Crystal	Symmetry	Theory	V/N [Å3/atom]	measured
MgSb5	P-3m1, No. 164	r2SCAN+rVV10	28.0	-
Sc5C2	C2/m, No. 12	r2SCAN meta-GGA	18.7	-
Ba3Ni3As4	C2/m	r2SCAN meta-GGA	25.4	-
Ga2SiTe5	Imm2, No. 44	r2SCAN+rVV10	31.3	-
BaAgZnO3	Cmcm	r2SCAN meta-GGA	16.4	-
cubic lanthanum dihydride	-	r2SCAN meta-GGA	15.2	volume 15.00 Å³/atom (diffraction)
BaSrGe4	P-3m1, No. 164	r2SCAN meta-GGA	26.6	-
scandium aluminate	R3c, No. 161	r2SCAN meta-GGA	9.8	ScAlO3 (Pnma): volume 9.30 Å³/atom (293 K, diffraction)
B2O3	Cc	r2SCAN meta-GGA	7.3	B2O3 (P3121): volume 9.05 Å³/atom (diffraction)
AlMo2(BO3)3	P-3c1, No. 165	r2SCAN+U	9.4	-
AlGeSe	R-3m, No. 166	r2SCAN+rVV10	24.2	-
antimony telluroiodide	C2/m, No. 12	r2SCAN+rVV10	35.7	volume 34.63 Å³/atom (diffraction)
dicobalt boride	Pnma, No. 62	r2SCAN meta-GGA	8.7	Co2B (I4/mcm): volume 8.85 Å³/atom (diffraction)
AlV3O6	Ia-3, No. 206	r2SCAN+U	10.0	-
MoTe	P6_3/m, No. 176	r2SCAN+rVV10	27.2	-
Cu4MgO3	P-1, No. 2	r2SCAN meta-GGA	11.8	-